GGA-PBE gives NbRhSb (P63mc) a mass per unit volume of 9.02 g/cm3, an energy above the lowest-energy combination of other phases of 87 meV/atom, an E$_{coh}$ of 5.47 eV/atom and a total DOS at the Fermi energy of 0.71 per eV per atom.
GGA-PBEsol gives ThRu$_{2}$B$_{2}$ (Fddd) a formation energy per atom of -0.56 eV/atom.
r²SCAN gives D1a MoNi$_{4}$ a magnetic moment per atom of 0.00 Bohr magnetons per atom.
r²SCAN gives KNaF$_{2}$ (Fd-3m) a magnetic moment per atom of 0.00 Bohr magnetons per atom.
r²SCAN+rVV10 predicts that V$_{3}$Ni$_{4}$Sb$_{4}$ (P-43m) has a largest atomic magnetic moment of 1.61 μB, an absolute spin polarisation at the Fermi level of 57 % and a FM stabilisation energy against the most favourable competing order of -11 meV per magnetic atom.
r²SCAN+rVV10 gives Ru2SeS3 (P21) a magnetic moment per atom of 0.00 Bohr magnetons per atom.
r²SCAN+U gives MnPdF$_{4}$ (P2) a magnetic moment per atom of 0.50 Bohr magnetons per atom.
HSEsol predicts that Tl$_{2}$HgSiTe$_{4}$ (I-42m) has a volume per atom of 30.6 Å3/atom.
an independent-particle absorption spectrum (r²SCAN, shifted to G0W0's gap) predicts that ThNF (R-3m) (gap: G0W0, wavelength: 589, thickness: 500) has a theoretical energy of the absorption threshold above the fundamental gap of 0.74 eV, a spread in the absorption edge across light polarizations of 0.84 eV, an α at λ = 589 nm of 0.00 per μm, a maximum theoretical power conversion efficiency (PCE) of a solar absorber layer 500 nm thick of 0.2 %, an optical constant n at 589 nm of 2.23 and a Δn(589 nm) of 0.094.
the RPA on the volume (on PBEsol's orbitals) gives Li7VN4 (I-42m) a V$_{0}$ (RPA) of 9.18 Å3/atom. When Li7VN4 (P42/nmc) is measured, the volume is 9.29 Å³/atom (diffraction).
GGA-PBE gives caesium orthovanadate (I-42m) a formation energy per atom of -2.11 eV/atom.
HSE gives Na$_{2}$Bi$_{2}$Fe$_{3}$F$_{17}$ (P-1) a theoretical lowest direct bandgap of 3.99 eV.
GGA-PBE predicts that GdRh$_{2}$GeSi (I4mm) has a magnetic moment per atom of 0.00 Bohr magnetons per atom.
r²SCAN gives cobalt sulfoantimonide (P2$_{1}$3) a mass per unit volume of 7.12 g/cm3, an energy above the lowest-energy combination of other phases of 21 meV/atom and an E$_{coh}$ of 3.76 eV/atom. Experimentally, CoSbS (P213) has a density of 7.08 g/cm³ (ullmannite type, high-pressure modification, 298 K, X-ray density).
GGA-PBE gives Ta7Ge (Im-3m) a magnetic moment per atom of 0.00 Bohr magnetons per atom.
r²SCAN+rVV10 predicts that CsPb$_{2}$InO$_{6}$ (Cmcm) has a formation energy per atom of -1.36 eV/atom.